{"formula": "K2Sc2As2O", "sg": "I4/mmm", "case": "Sr substituting for K, 1 in 10", "xc": "PET-MAD-S 1.6 (machine-learned potential)", "substitution energy [eV]": -1.26}
{"formula": "Sr2Ir3CuGa4", "sg": "P-4m2, No. 115", "xc": "OFR2", "remark": "doubtful: it includes the strain energy of another functional's geometry", "enthalpy of formation [eV atom⁻¹]": -0.52}
{"formula": "Rh5Zn4Si (1 0 1)", "sg": "P4/mmm, No. 123", "case": "t_film = 11.6 Å", "xc": "r2SCAN+D3(BJ)", "density of electronic states g(E) within roughly 0.2 eV on either side of the Fermi level [states/eV per atom]": 0.478}
{"formula": "V2Ru", "sg": "Cmcm, No. 63", "xc": "MACE-MPA-0 (machine-learned potential)", "remark": "without LO-TO splitting", "highest Γ-point phonon frequency [cm^-1]": 258}
{"formula": "BaYCu2Ge2", "sg": "P-3m1", "case": "neutral O interstitial, 24-atom cell", "xc": "r2SCAN", "density of electronic states g(E) within roughly 0.4 eV on either side of the Fermi level [states/eV per atom]": 0.347}
{"formula": "Nb2Au3 (1 1 0)", "sg": "I4/mmm, No. 139", "case": "t_film = 4.1 Å", "xc": "r2SCAN", "work function [eV]": 4.40}
{"formula": "Y5Ge2O12", "sg": "C2/m, No. 12", "case": "fluorine on the oxygen site (site 3 of 4), 1-in-24 replacement", "xc": "PBEsol", "substitution energy [eV]": -3.23}
{"formula": "delafossite copper aluminum dioxide", "sg": "R-3m, No. 166", "xc": "r2SCAN+D4", "volume [Å3/atom]": 9.8, "measured": "volume 10.04 Å³/atom (diffraction)"}
{"formula": "rock-salt YP", "sg": "Fm-3m", "case": "Te substituting for P, 1 in 16", "xc": "WC", "density of electronic states g(E) within roughly 0.4 eV on either side of the Fermi level [states/eV per atom]": 0.132}
{"formula": "chalcopyrite CuGaTe2", "sg": "I-42d", "case": "Cl substituting for Te, 1 in 16", "xc": "BEEF-vdW", "remark": "doubtful: it includes the strain energy of another functional's geometry", "substitution energy [eV]": 0.18}
{"formula": "YAgSSe", "sg": "P21", "xc": "MS0", "calculated bandgap [eV]": 1.38}
{"formula": "Ca2CdSbBi", "sg": "Cmc21", "xc": "PET-OMat-S (machine-learned potential)", "remark": "without LO-TO splitting", "highest Γ-point phonon frequency [cm^-1]": 214}
{"formula": "hexagonal InGaO3", "sg": "P63/mmc", "xc": "r2SCAN", "calculated widest gap in the density of states around E_F [eV]": 2.165, "calculated ε(lowest unoccupied) − ε(highest occupied) [eV]": 2.165, "measured": "InGaO3 (β-Ga2O3 type, C2/m): band gap 3.3 eV (approximate)"}
{"formula": "PdZn3 (1 1 1)", "sg": "Pm-3m, No. 221", "case": "t_film = 6.6 Å", "xc": "HSE06", "calculated bandgap [eV]": 0.00}
{"formula": "SrCaPd2Ag2", "sg": "Imm2, No. 44", "xc": "r2SCAN", "volume [Å3/atom]": 21.0}
{"formula": "Ti3Pd3Ge2Si (10-10)", "sg": "P-62m, No. 189", "case": "t_film = 17.0 Å", "xc": "PBEsol", "surface energy [J m⁻²]": 2.24}